{"compound": "BiS₃", "space_group": "R3m", "method": "PBE+D4", "formation enthalpy [eV per atom]": 0.05}
{"compound": "Sb₅Al₃P₄As₄", "space_group": "P1", "method": "PBE+D3(BJ)", "remark": "doubtful: it relaxed to a cell whose proportions differ from the given one's by over 8%", "formation enthalpy [eV per atom]": -0.05}
{"compound": "NaLaHf2O6", "space_group": "Pmm2", "method": "DFT (LDA)", "remark": "doubtful: it includes the strain energy of another functional's geometry", "formation enthalpy [eV per atom]": -3.54}
{"compound": "Ge₇C", "space_group": "P3m1", "method": "DFT-PBE", "remark": "doubtful: it includes the strain energy of another functional's geometry", "formation enthalpy [eV per atom]": 0.36}
{"compound": "tin(IV) oxide", "space_group": "Fddd", "observed": "SnO2 (cassiterite, P42/mnm): formation enthalpy = -581 kJ/mol (298 K)", "method": "DFT-r2SCAN", "formation enthalpy [eV per atom]": -1.39}
{"compound": "Ga2NBr", "space_group": "P-6m2", "method": "PET-MAD-S 1.6 (machine-learned potential)", "remark": "doubtful: it includes the strain energy of another functional's geometry", "formation enthalpy [eV per atom]": -0.24}
{"compound": "CaNi₄PbSi₂", "space_group": "P6̄m2", "method": "DFT-PBE", "remark": "doubtful: it includes the strain energy of another functional's geometry", "formation enthalpy [eV per atom]": -0.33}
{"compound": "Bi₈Te₉", "space_group": "R3̄m", "observed": "formation enthalpy = -286.9 kJ/mol (powder, 298 K, EMF of concentration cells)", "method": "DFT (LDA)", "formation enthalpy [eV per atom]": -0.18}
{"compound": "Na₂ClI", "space_group": "R3̄m", "method": "RPBE", "formation enthalpy [eV per atom]": -1.53}
{"compound": "Ag₃Cu₃Sn₂", "space_group": "Pmm2", "method": "DFT-PBE", "remark": "doubtful: it includes the strain energy of another functional's geometry", "formation enthalpy [eV per atom]": 0.07}
{"compound": "Si5Ge2Sn3", "space_group": "R3m", "method": "PET-OMAD-S (machine-learned potential)", "formation enthalpy [eV per atom]": 0.12}
{"compound": "PtFe", "space_group": "Pm3̄m", "observed": "PtFe (P4/mmm): formation enthalpy = -45.9 kJ/mol (give or take 0.02)", "method": "DFT-PBE", "remark": "not the ground state", "formation enthalpy [eV per atom]": -0.06}
{"compound": "LuO₂", "space_group": "P4/nmm", "method": "DFT-PBEsol", "formation enthalpy [eV per atom]": -2.82}
{"compound": "TlAuAs2", "space_group": "P4/mmm", "method": "DFT-PBEsol", "formation enthalpy [eV per atom]": 0.18}
{"compound": "rock-salt stannous selenide", "space_group": "Fm3̄m", "observed": "SnSe (Pnma): formation enthalpy = -89.96 kJ/mol", "method": "MACE-MPA-0 (machine-learned potential)", "remark": "doubtful: it includes the strain energy of another functional's geometry", "formation enthalpy [eV per atom]": -0.43}
{"compound": "GeSb₂Se₄", "space_group": "I4̄m2", "method": "WC", "formation enthalpy [eV per atom]": -0.17}